Mg$_{Ni}$ in rhombohedral La$_{2}$MnNiO$_{6}$ (1 of 4 replaced) was studied in HSE06, where its theoretical width of the largest electronic gap close to E$_{F}$ equals 2.640 eV, its theoretical energy separation between the highest filled and lowest empty states equals 2.640 eV, its cell spin magnetic moment equals 18 Bohr magnetons and its largest on-site spin moment equals 2.861 Bohr magnetons. As measured, undoped La2MnNiO6 (P21/c) has a band gap of 1.4 eV.
Within HISS, Zn$_{Hg}$ (site 1 of 3) in tetragonal cadmium mercury telluride Cd$_{2}$Hg$_{5}$Te$_{7}$ [I$\bar{4}$m2] (1 of 10 replaced) is found to have a theoretical width of the largest electronic gap close to E$_{F}$ of 0.754 eV and a theoretical energy separation between the highest filled and lowest empty states of 0.754 eV.
H$_{i}^{0}$ in orthorhombic barium strontium aluminum oxide BaSrAl$_{4}$O$_{8}$ [Imm2] (28-atom simulation cell) was studied in HSE06, where its theoretical width of the largest electronic gap close to E$_{F}$ equals 4.512 eV, its theoretical energy separation between the highest filled and lowest empty states equals 0.793 eV, its cell spin magnetic moment equals 1 Bohr magnetons and its largest on-site spin moment equals 0.107 Bohr magnetons.
Y substituting for La in LaGe2NbO8 [I-4] (1 in 4) was studied in PBEsol, where its theoretical width of the largest electronic gap close to E$_{F}$ equals 2.689 eV and its theoretical energy separation between the highest filled and lowest empty states equals 2.689 eV.
Ir$_{Ca}$ in powellite (CaMoO$_{4}$) (1 of 8 replaced) was studied in PBEsol (remark: doubtful), where its theoretical width of the largest electronic gap close to E$_{F}$ equals 0.728 eV. When undoped CaMoO4 (I41/a) is measured, the band gap is 3.87 eV (powder, optical band gap).
Within r2SCAN, Sb substituting for P (site 1 of 4) in Ga5AlP4As2 [Pm] (1 in 8) is found to have a theoretical width of the largest electronic gap close to E$_{F}$ of 1.333 eV and a theoretical energy separation between the highest filled and lowest empty states of 1.333 eV.
Within GW (G0W0 from HSE06), Sb substituting for Sn in MgTl2SnS4 [I-42m] (1 in 4) is found to have a theoretical width of the largest electronic gap close to E$_{F}$ of 0.820 eV and a theoretical energy separation between the highest filled and lowest empty states of 0.757 eV.
YAgSSe [Cmm2] was studied in HSE06, where its theoretical width of the largest electronic gap close to E$_{F}$ equals 1.861 eV and its theoretical energy separation between the highest filled and lowest empty states equals 1.861 eV.
Within r2SCAN, Cd$_{Zn}^{0}$ in monoclinic magnesium cadmium zinc oxide MgCd$_{2}$Zn$_{2}$O$_{5}$ [Cm] (30-atom simulation cell) is found to have a theoretical width of the largest electronic gap close to E$_{F}$ of 0.778 eV and a theoretical energy separation between the highest filled and lowest empty states of 0.778 eV.
Within HISS, Br$_{F}$ (3-fold site) in monoclinic rubidium lutetium fluoride Rb$_{3}$LuF$_{6}$ [C2/m] (1 of 18 replaced) is found to have a theoretical width of the largest electronic gap close to E$_{F}$ of 7.115 eV and a theoretical energy separation between the highest filled and lowest empty states of 7.115 eV.
monoclinic calcium manganese phosphide Ca$_{5}$MnP$_{4}$ [Cm] was studied in B1WC (remark: not the ground state), where its theoretical width of the largest electronic gap close to E$_{F}$ equals 1.502 eV, its theoretical energy separation between the highest filled and lowest empty states equals 1.502 eV and its largest on-site spin moment equals 4.236 Bohr magnetons.
Within rev-vdW-DF2, P$_{S}$ in triclinic HfSSe [P$\bar{1}$] (1 of 12 replaced) is found to have a theoretical width of the largest electronic gap close to E$_{F}$ of 0.498 eV and a theoretical energy separation between the highest filled and lowest empty states of 0.000 eV.